{"compound": "C18H10Cl2O2S2", "space_group": "P-1, #2", "method": "r2SCAN+D3(BJ)", "V/N [Å³ per atom]": 11.0, "measured": "volume = 11.20 Å³/atom (130 K, diffraction)"}
{"compound": "MgB2GeO6", "space_group": "R-3, #148", "system": "under an applied pressure of 4 GPa", "method": "PBEsol", "calculated bandgap energy [eV]": 4.53}
{"compound": "Pt5Ag", "space_group": "P-62m", "method": "r2SCAN", "heat of formation [eV atom⁻¹]": 0.08}
{"compound": "NbCu3Al intermetallic", "space_group": "Cmcm, #63", "method": "SG4", "calculated bandgap energy [eV]": 0.00}
{"compound": "silicon tetrabromide", "space_group": "I-43m, #217", "system": "under an applied pressure of 1 GPa", "method": "HSE06+BSE", "E_B of the lowest-lying direct exciton [eV]": 1.541, "RI at 589 nm (incl. excitons)": 1.894}
{"compound": "CuNi3Sn3 intermetallic", "space_group": "Cm, #8", "method": "r2SCAN", "V/N [Å³ per atom]": 16.6}
{"compound": "yttrium scandium selenide (YScSe)", "space_group": "P4/nmm, #129", "method": "SG4", "lowest zone-centre optic mode frequency (negative when imaginary) [cm⁻¹]": 111.2}
{"compound": "YAg2Al2", "space_group": "I4/mmm", "method": "r2SCAN", "cell parameter a [angstrom]": 4.192, "c [angstrom]": 11.38, "density [g/cm³]": 5.954, "mean NN distance [angstrom]": 2.720}